KCaYF6 [P-6] was studied in WC, where its calculated minimum vertical band gap equals 7.579 eV.
Within GW (G₀W₀@r²SCAN), SrAlInSnO6 [R3] is found to have a calculated minimum vertical band gap of 4.225 eV.
BaCaF4 [I4_1/amd] was studied in r²SCANh, where its calculated minimum vertical band gap equals 8.595 eV.
RbK2ReO4 [I-4] (at 10 GPa) was studied in DFT (PBEsol), where its calculated minimum vertical band gap equals 2.238 eV.
NaLi2YAs2 [P-3m1] was studied in DFT (r2SCAN), where its calculated minimum vertical band gap equals 1.667 eV.
Ti3Si4C7 [R3m] ((10-10) biaxial strain, ε_∥ = +2%, ε_⊥ = 0) was studied in hybrid DFT (HSE06), where its calculated minimum vertical band gap equals 1.966 eV, its strain energy per atom equals 13.79 meV per atom and its direction-averaged in-plane stress σ_ip (positive for tension) equals 9.306 GPa.
Ba2CaO3 [Immm] (constrained to the Ba2SrO3 lattice) was studied in DFT (PBEsol), where its calculated minimum vertical band gap equals 2.080 eV.
Within hybrid DFT (HSE06), Rb2SF4Br2 [I4/mmm] (on the lattice of Rb2SeF4Br2) is found to have a calculated minimum vertical band gap of 2.152 eV.
beta-BeO (uniaxial [110] strain of +2%) was studied in MN15, where its calculated minimum vertical band gap equals 10.59 eV, its strain energy per atom equals 2.832 meV per atom and its uniaxial tensile stress (negative in compression) equals 6.626 GPa. Experimentally, unstrained BeO (P63mc) has a band gap of 10.6 eV.
Within r²SCAN+D3(BJ), CsTiO6I [P312] is found to have a calculated minimum vertical band gap of 2.531 eV.
LaSeO3F [P21/m] was studied in hybrid DFT (HSE06), where its calculated minimum vertical band gap equals 5.934 eV.
RaMgPH [P3m1] (constrained to the RaMgAsH lattice) was studied in hybrid DFT (HSE06), where its calculated minimum vertical band gap equals 2.932 eV.
Pb2ZnO3 [Immm] was studied in hybrid DFT (HSE06), where its calculated minimum vertical band gap equals 1.547 eV.
Within HSE12s, ScGa2AlN4 [Pmm2] (uniaxial [100] strain of +2%) is found to have a calculated minimum vertical band gap of 4.143 eV.
Within hybrid DFT (HSE06), InAl4N5 [R-3m] ((0001) in-plane biaxial strain of -1.6%) is found to have a calculated minimum vertical band gap of 4.654 eV. When Al0.8In0.2N (alloy, P63mc) is measured, the band gap is 4.24 eV (film, along c, 300 K, spectroscopic ellipsometry).
Within DD-RSH-CAM, SnC [P4_2/mnm] is found to have a calculated minimum vertical band gap of 1.640 eV.
Ga4Te3Se [P3m1] (+2.25% shear deformation between [0001] and [11-20]) was studied in HISS+SOC, where its calculated minimum vertical band gap equals 1.240 eV.
GeTiO4 [Cmmm] (on the lattice of GeSiO4) was studied in DFT (PBEsol), where its calculated minimum vertical band gap equals 1.514 eV.
Within PBE0, zinc-blende GaSb [F-43m] (+0.75% shear strain between [110] and [001]) is found to have a calculated minimum vertical band gap of 1.336 eV. Measurements on unstrained GaSb (sphalerite, F-43m) find a band gap of 0.72 eV (at Γ).
LiCl3 [R-3m] was studied in DFT (LDA), where its calculated minimum vertical band gap equals 1.788 eV.
Within DFT (PBEsol), BaCaPBr [R-3m] is found to have a calculated minimum vertical band gap of 2.051 eV.
Within hybrid DFT (HSE06), RbLiCd3O4 [Cm] (uniaxial [010] strain of -0.5%) is found to have a calculated minimum vertical band gap of 2.093 eV, a strain energy per atom of 0.084 meV per atom and a uniaxial tensile stress (negative in compression) of -0.385 GPa.
VO4 [C2/c] was studied in evGW@r²SCAN, where its calculated minimum vertical band gap equals 3.620 eV.
Within hybrid DFT (HSE06), Al3BN3P [P3m1] (constrained to the Ga3BN3P lattice) is found to have a calculated minimum vertical band gap of 2.033 eV.